Benchmark for C5H7ClNO4PZn (P21/c)

### Volume
| source | value | notes |
|---|---|---|
| r²SCAN+rVV10 | 10.67 Å³/atom | calculated |
| lab | 11.25 Å³/atom | 298 K, diffraction |